[DFT-r2SCAN] cubic LaCu3O4 (Pm-3n, no. 223), P = 8 GPa: lattice constant a = 5.658 Å, density = 7.215 g/cm³, mean distance to the nearest neighbour = 2.057 Å, shortest distance from La to its first shell of neighbours = 2.450 Å, longest distance from La to its first shell of neighbours = 2.450 Å, change in volume = -4.306 %
[DFT-r2SCAN] rhombohedral ordered Mg0.2Cd0.8S0.4Se0.6 (R3m, no. 160): lattice constant a = 4.233 Å, lattice constant c = 52.03 Å, density = 4.782 g/cm³, mean distance to the nearest neighbour = 2.573 Å
[HSE06+D3] triclinic C4H12I4N2 (P-1, no. 2), P = 9 GPa: lattice constant a = 5.886 Å, lattice constant b = 6.757 Å, lattice constant c = 7.513 Å, density = 4.228 g/cm³, mean distance to the nearest neighbour = 1.342 Å, shortest distance from H to its first shell of neighbours = 1.030 Å [lab value: C4H12I4N2 (P-1): a = 6.519, b = 7.495, c = 8.131 Å (single crystal, 295 K, single-crystal X-ray diffraction, on the paper's own axes)]
[DFT-r2SCAN] trigonal Ag4CuIn5 (P3m1, no. 156): lattice constant a = 3.202 Å, lattice constant c = 22.85 Å, density = 8.751 g/cm³, mean distance to the nearest neighbour = 2.877 Å
[DFT-r2SCAN] hexagonal Hf3Co2Cu3 (P-62m, no. 189): lattice constant a = 6.652 Å, lattice constant c = 3.159 Å, density = 11.57 g/cm³, mean distance to the nearest neighbour = 2.559 Å
[DFT-r2SCAN] rhombohedral Ge7Si4C3 (R3m, no. 160), +1.6% biaxial strain parallel to (0001): lattice constant a = 3.699 Å, lattice constant c = 62.59 Å, density = 4.411 g/cm³, mean distance to the nearest neighbour = 2.138 Å, shortest distance from Si to its first shell of neighbours = 1.885 Å, longest distance from Si to its first shell of neighbours = 2.397 Å
[DFT-PBEsol] monoclinic Ca2LuWO6 (C2/m, no. 12): lattice constant a = 9.620 Å, lattice constant b = 5.700 Å, lattice constant c = 5.636 Å, density = 6.980 g/cm³, mean distance to the nearest neighbour = 2.061 Å, β of the conventional cell = 124.5 °
[DFT-r2SCAN] V2GaC MAX phase: lattice constant a = 2.917 Å, lattice constant c = 12.79 Å, density = 6.471 g/cm³, mean distance to the nearest neighbour = 2.180 Å, shortest distance from V to its first shell of neighbours = 2.010 Å, longest distance from V to its first shell of neighbours = 2.010 Å [lab value: a = 2.937, c = 12.875 Å (295 K, powder XRD), density = 6.39 g/cm³ (theoretical density from lattice parameters)]
[DFT-r2SCAN] rhombohedral VCoNi2Si8 (R-3m, no. 166), P = 6 GPa: lattice constant a = 3.698 Å, lattice constant c = 39.12 Å, density = 4.859 g/cm³, mean distance to the nearest neighbour = 2.293 Å, mean distance from the V site to its 8 nearest neighbours = 2.461 Å
[DFT-PBEsol] orthorhombic MnFePt2Ni4 (Pmm2, no. 25), +1.6% biaxial strain parallel to (001): lattice constant a = 3.681 Å, lattice constant b = 3.726 Å, lattice constant c = 7.133 Å, density = 12.49 g/cm³, mean distance to the nearest neighbour = 2.521 Å, shortest distance from Ni to its first shell of neighbours = 2.485 Å
[DFT-r2SCAN] BaV3O8 (C2/m), +1% biaxial strain in the (001) plane: lattice constant a = 8.826 Å, lattice constant b = 5.576 Å, lattice constant c = 7.477 Å, density = 3.778 g/cm³, mean distance to the nearest neighbour = 1.809 Å, shortest distance from V to its first shell of neighbours = 1.662 Å
[DFT-r2SCAN] CrB-type NbB (Cmcm), +1% uniaxial strain along [100]: lattice constant a = 3.329 Å, lattice constant b = 8.727 Å, lattice constant c = 3.158 Å, density = 7.508 g/cm³, mean distance to the nearest neighbour = 2.148 Å, shortest distance from Nb to its first shell of neighbours = 2.416 Å [lab value: NbB (Cmcm): a = 3.298, b = 8.724, c = 3.166 Å (diffraction, on the paper's own axes); unstrained NbB (δ, CrB type, Cmcm): density = 7570 kg/m³]
[DFT-r2SCAN] orthorhombic Mo2NiCuAl6 (Amm2, no. 38): lattice constant a = 4.369 Å, lattice constant b = 4.380 Å, lattice constant c = 14.65 Å, density = 5.638 g/cm³, mean distance to the nearest neighbour = 2.578 Å
[DFT-r2SCAN] tetragonal dihafnium silicide (Hf2Si) (I4/mcm, no. 140): lattice constant a = 6.559 Å, lattice constant c = 5.169 Å, density = 11.50 g/cm³, mean distance to the nearest neighbour = 2.723 Å, shortest distance from Hf to another atom = 2.793 Å [lab value: a = 6.553, c = 5.186 Å (polycrystal, X-ray powder diffraction), density = 11.49 g/cm³ (Al2Cu type)]
[DFT-HSE06] rhombohedral Ba2LaTaO6 (R-3, no. 148): lattice constant a = 6.138 Å, lattice constant c = 14.79 Å, density = 7.128 g/cm³, mean distance to the nearest neighbour = 2.179 Å, shortest distance from O to its first shell of neighbours = 2.000 Å, longest distance from O to its first shell of neighbours = 2.000 Å
[rVV10] monoclinic tritin tetraoxide (Sn3O4) (P2_1/c, no. 14): lattice constant a = 8.302 Å, lattice constant b = 4.963 Å, lattice constant c = 5.874 Å, density = 5.788 g/cm³, mean distance to the nearest neighbour = 2.109 Å, β of the conventional cell = 95.04 °
[DFT-r2SCAN] cubic Mn4FeRu3Ni4Ga4 (P-43m, no. 215), under uniaxial strain of -0.75% in the [111] direction: lattice constant a = 5.838 Å, density = 9.116 g/cm³, mean distance to the nearest neighbour = 2.494 Å, shortest distance from Ni to its first shell of neighbours = 2.490 Å, longest distance from Ni to its first shell of neighbours = 2.920 Å, mean transverse strain = 0.169 %
[DFT-PBEsol] monoclinic Ge7S5Se2 (C2/m, no. 12) (remark: doubtful): lattice constant a = 16.65 Å
[DFT-r2SCAN] tetragonal Au8Ag (I4/mmm, no. 139), under uniaxial strain of +0.5% in the [110] direction (remark: doubtful: the k-mesh, or the interpolation on it, may be too coarse): lattice constant a = 10.50 Å, lattice constant c = 2.890 Å, mean distance to the nearest neighbour = 2.853 Å, shortest distance from Au to its first shell of neighbours = 2.850 Å, longest distance from Au to its first shell of neighbours = 2.895 Å, mean transverse strain = -0.146 %
[DFT-r2SCAN] MnP-type palladium monosilicide: lattice constant a = 5.575 Å, lattice constant b = 3.464 Å, lattice constant c = 6.128 Å, density = 7.548 g/cm³, mean distance to the nearest neighbour = 2.437 Å, shortest distance from Pd to its first shell of neighbours = 2.437 Å [lab value: a = 5.599, b = 3.381, c = 6.133 Å (diffraction, on the paper's own axes), density = 7.69 g/cm³]
[DFT-r2SCAN] ScHf2N3 (P-3m1): lattice constant a = 3.192 Å, lattice constant c = 7.822 Å, density = 10.68 g/cm³, mean distance to the nearest neighbour = 2.249 Å
[DFT-r2SCAN] hexagonal Pd5AuSn3 (P6_3/mcm, no. 193), P = 5 GPa: lattice constant a = 7.880 Å, lattice constant c = 5.564 Å, density = 12.04 g/cm³, mean distance to the nearest neighbour = 2.665 Å, shortest distance from Pd to its first shell of neighbours = 2.610 Å, longest distance from Pd to its first shell of neighbours = 3.087 Å
[DFT-r2SCAN] orthorhombic indium monoantimonide (InSb) (Cmcm, no. 63), -0.5% biaxial strain parallel to (010): lattice constant a = 6.047 Å, lattice constant b = 6.182 Å, lattice constant c = 18.32 Å, density = 6.883 g/cm³, mean distance to the nearest neighbour = 2.964 Å, shortest distance from Sb to its first shell of neighbours = 2.855 Å [lab value: unstrained InSb (F-43m): density = 5.8 g/cm³]
[HSE06+D3] orthorhombic hydrogen iodide (HI) (Pnma, no. 62): lattice constant a = 6.028 Å, lattice constant b = 7.165 Å, lattice constant c = 5.975 Å, density = 3.293 g/cm³, mean distance to the nearest neighbour = 1.627 Å [lab value: HI (phase not stated): density = 3.58 g/cm³ (corrected to 0 K)]